Calculated properties

We ran Stillinger-Weber (force field) on Cd5HgTe6 (P3m1) and found that its elastic stiffness c44 is 17.17 GPa, its Poisson's ratio (Hill) is 0.306, its longitudinal sound velocity vl (polycrystalline) is 3.299 km/s, its transverse acoustic velocity vT in polycrystalline form is 1.743 km/s and its elastic Debye temperature θD is 179.2 K.
We ran HSE06 hybrid DFT on Pb2CuAuO4 (P4/mmm) and found that its formation energy per atom is -0.48 eV per atom.
When PbPo (F-43m) is calculated with r2SCAN meta-GGA, the me* is 0.49 m₀.
We ran PET-OMAD-S+D3(BJ) (machine-learned potential) on AuCuIn2Te4 (I-42m) and found that its mean atomic volume is 30.1 Å^3/atom.
We ran r2SCAN+D3(BJ) on SnPt2S2Se4 (C2) and found that its direction-averaged hole mass mh (harmonic mean) is 0.703 m₀.
We ran PET-OMat-S+D3(BJ) (machine-learned potential) on NS2 (Im-3) (remark: without LO-TO splitting) and found that its highest phonon wavenumber at q = 0 (without LO–TO splitting) is 1236 cm⁻¹.
When Cu4SiGeS4Te2 (Cm) is calculated with DFT-LDA (remark: doubtful: the gap is so narrow that the bands may be inverted), the me* is 0.30 m₀.
When Heusler MnCo2Si (Fm-3m) (+3% biaxial strain in the (110) plane) is calculated with MACE-MPA-0 (machine-learned potential), the mean atomic volume is 11.5 Å^3/atom. In experiments on unstrained MnCo2Si (Fm-3m), the volume is 11.09 Å³/atom (diffraction).
When ordered Rb0.5K0.5F (Fm-3m) is calculated with AFQMC, the mean atomic volume is 17.7 Å^3/atom.
We ran DFT (PBEsol) on Ti2MoAu (Ama2) and found that its lowest optical-branch frequency at the BZ center (negative for an imaginary mode) is 83.71 cm⁻¹, its electron-phonon interaction constant lambda is 0.655 and its electron mean free path λ (300 K) is 2.277 nm.
When Hf2Ti4C3N (C2) is calculated with DFT (PBEsol), the B0 is 193 GPa.
When Ni4SnSiO8 (F-43m) (P = 2 GPa) is calculated with DD-r2SCANH, the net spin moment is 0.57 μB per atom.